Benchmark for ZnSO4·H2O (C2/c)

Density. Calculations give 3.44 g/cm³ with r2SCAN+rVV10, 3.19 g/cm³ with PBE and 3.36 g/cm³ with r2SCAN. Experiment gives 3.321 g/cm³ (gunningite, calculated from X-ray cell), 3.2 g/cm³ (298 K), 3.28 g/cm³ (288 K) and 3.31 g/cm³.

Formation energy. Calculations give -1.469 eV/atom with r2SCAN+rVV10, -1.427 eV/atom with r2SCAN and -1.29 eV/atom with PBE. Measurements give -1304.5 kJ/mol for ZnSO4(H2O), or -1.5022 eV/atom (formation enthalpy, 298 K).

Volume. Calculations give 9.84 Å³/atom with the RPA on the volume (on r2SCAN's orbitals), 9.63 Å³/atom with r2SCAN+rVV10, 9.84 Å³/atom with r2SCAN and 10.39 Å³/atom with PBE. Measurements give 9.83 Å³/atom (diffraction).